Computed values

As measured, Ti3O5(OH)2 (C2/m) has a volume of 11.31 Å³/atom (300 K, diffraction). When Ti3O5(OH)2 (space group C2/m) is calculated with rVV10, the volume is 11.8 Å³ per atom.
Experimentally, Rb4Ge(P2S6)2 (C2/c) has a volume of 27.35 Å³/atom (293 K, diffraction). We ran HSE06+D3 on Rb4Ge(P2S6)2 (space group C2/c) and found that its volume is 25.7 Å³ per atom.
Experiment gives AgF (Fm-3m) a volume of 14.89 Å³/atom (diffraction). When rock-salt AgF (space group Fm-3m) is calculated with RPBE, the volume is 17.2 Å³ per atom.
As measured, Tl (P63/mmc) has a volume of 28.04 Å³/atom (5 K, diffraction). When α-Tl is calculated with PBE, the volume is 31.4 Å³ per atom.
We ran HSE06+D3 on ZnIn2Te4 (space group I-4) and found that its volume is 31.9 Å³ per atom.
Measurements on CsI (Pm-3m) find a volume of 47.62 Å³/atom (diffraction). We ran r2SCAN+rVV10 on CsCl-type CsI and found that its volume is 46.7 Å³ per atom.
As measured, BaEr2CuO5 (Pnma) has a volume of 13.53 Å³/atom (diffraction). When Er-211 (BaEr2CuO5) is calculated with r2SCAN+U, the volume is 13.3 Å³ per atom.
As measured, MgCO3 (R-3c) has a volume of 9.29 Å³/atom (diffraction). We ran HSE06+D3 on magnesite (MgCO3) (space group R-3c) and found that its volume is 9.1 Å³ per atom.
We ran vdW-DF2 on Ta2AlC MAX phase (space group P63/mmc) and found that its volume is 15.1 Å³ per atom.
We ran PBEsol on LuNi (space group Pnma) and found that its volume is 17.9 Å³ per atom.
Experiment gives ScCl3 (R-3) a volume of 26.11 Å³/atom (293 K, diffraction). We ran PET-MAD (a learned potential that was trained on r2SCAN), at its own relaxed structure and not DFT's on ScCl3 (space group R-3) and found that its volume is 27.1 Å³ per atom.
In the lab, Tl2TeI6 (P21/c) shows a volume of 40.12 Å³/atom (diffraction). When Tl2TeI6 (space group P21/c) is calculated with vdW-DF-cx, the volume is 39.1 Å³ per atom.
When L21 Pd2ZrIn is calculated with PET-OMat (a learned potential that was trained on PBE), at its own relaxed structure and not DFT's, the volume is 18.2 Å³ per atom.
Experiment gives Mn5Si3O12 (Ia-3d) a volume of 10.40 Å³/atom (diffraction). When Mn5Si3O12 garnet is calculated with PBE0, the volume is 10.3 Å³ per atom.
In the lab, SrGe2 (P-3m1) shows a volume of 25.11 Å³/atom (diffraction). We ran revPBE on EuGe2-type SrGe2 and found that its volume is 26.7 Å³ per atom.
Experimentally, Cu (Fm-3m) has a volume of 11.81 Å³/atom (diffraction). We ran r2SCAN+D3 on Cu and found that its volume is 11.2 Å³ per atom.